Simulation summary

[r2SCAN+rVV10] Pb2SnBr6 (space group R-3m): lattice parameter along the a axis = 4.374 Å, unit-cell edge length c = 56.47 Å, calculated density = 5.390 g/cc, ⟨dNN⟩ = 3.026 Å, shortest Br nearest-neighbour distance = 3.002 Å, longest Br–neighbour distance in the first coordination sphere = 3.039 Å
[r²SCAN] Ru2Co2Ni (space group No. 10), -1% biaxial strain in the (001) plane: lattice parameter along the a axis = 4.471 Å, unit-cell edge length b = 2.579 Å, unit-cell edge length c = 10.47 Å, calculated density = 10.52 g/cc, ⟨dNN⟩ = 2.504 Å, shortest Co nearest-neighbour distance = 2.438 Å
[r²SCAN] ScGe2 (space group No. 63): lattice parameter along the a axis = 3.874 Å, unit-cell edge length b = 15.03 Å, unit-cell edge length c = 3.788 Å, calculated density = 5.729 g/cc, ⟨dNN⟩ = 2.681 Å
[r²SCAN] Ag7Al (space group Fm-3m): lattice parameter along the a axis = 8.162 Å, calculated density = 9.553 g/cc, ⟨dNN⟩ = 2.886 Å
[r²SCAN] CdHg2Zn2Se5 (space group No. 119), -1% biaxial strain in the (001) plane: lattice parameter along the a axis = 4.152 Å, unit-cell edge length c = 30.55 Å, calculated density = 6.554 g/cc, ⟨dNN⟩ = 2.557 Å, shortest Hg nearest-neighbour distance = 2.658 Å, longest Hg–neighbour distance in the first coordination sphere = 2.660 Å
[r²SCAN] FrRbK2OI2 (space group No. 107): lattice parameter along the a axis = 5.464 Å, unit-cell edge length c = 18.69 Å, calculated density = 3.909 g/cc, ⟨dNN⟩ = 3.008 Å
[rVV10] TlTeH (space group No. 2), -0.8% biaxial strain in the (100) plane: lattice parameter along the a axis = 4.570 Å, unit-cell edge length b = 4.520 Å, unit-cell edge length c = 9.836 Å, calculated density = 6.256 g/cc, ⟨dNN⟩ = 2.220 Å, shortest H nearest-neighbour distance = 0.754 Å
[r2SCAN+D3(BJ)] tetradymite-type Bi2Se2Te, at 3 GPa: lattice parameter along the a axis = 4.171 Å, unit-cell edge length c = 28.63 Å, calculated density = 8.127 g/cc, ⟨dNN⟩ = 2.912 Å, shortest Se nearest-neighbour distance = 2.843 Å, longest Se–neighbour distance in the first coordination sphere = 2.843 Å; vs lab value: Bi2Se2Te (tetradymite structure, R-3m) at ambient pressure: density = 7.94 g/cm³ (from X-ray cell); Bi2Se2Te (tetradymite-type, R-3m) at ambient pressure: a = 4.183, c = 29.137 Å
[r²SCAN] beta-WP2, +1% biaxial strain in the (100) plane: lattice parameter along the a axis = 3.163 Å, unit-cell edge length b = 11.29 Å, unit-cell edge length c = 5.041 Å, calculated density = 9.074 g/cc, ⟨dNN⟩ = 2.279 Å, shortest P nearest-neighbour distance = 2.172 Å; vs lab value: WP2 (orthorhombic Cmc2_1, Cmc21): a = 3.164, c = 4.98 Å (powder X-ray diffraction, on the paper's own axes); unstrained WP2 (MoP2 type, Cmc21): density = 9.17 g/cm³
[r²SCAN] KNbO3 (space group No. 38), -2.4% biaxial strain in the (001) plane: lattice parameter along the a axis = 3.871 Å, unit-cell edge length b = 5.579 Å, unit-cell edge length c = 5.845 Å, calculated density = 4.737 g/cc, ⟨dNN⟩ = 2.059 Å, shortest K nearest-neighbour distance = 2.744 Å; vs lab value: KNbO3 (perovskite, Amm2): a = 4.007 Å (on the paper's own axes); unstrained KNbO3 (orthorhombic, Amm2): density = 4.617 g/cm³
[r²SCAN] In2Al3N5 (space group No. 166), at 7.5 GPa: lattice parameter along the a axis = 3.000 Å, unit-cell edge length c = 37.31 Å, calculated density = 6.520 g/cc, ⟨dNN⟩ = 2.092 Å, shortest N nearest-neighbour distance = 2.048 Å, longest N–neighbour distance in the first coordination sphere = 2.255 Å
[r2SCAN+D3(BJ)] ZrMoS4 (space group Pmmn), +2.4% uniaxial strain along [100]: lattice parameter along the a axis = 3.419 Å, unit-cell edge length b = 12.02 Å, unit-cell edge length c = 5.863 Å, calculated density = 4.349 g/cc, ⟨dNN⟩ = 2.454 Å, shortest Mo nearest-neighbour distance = 2.437 Å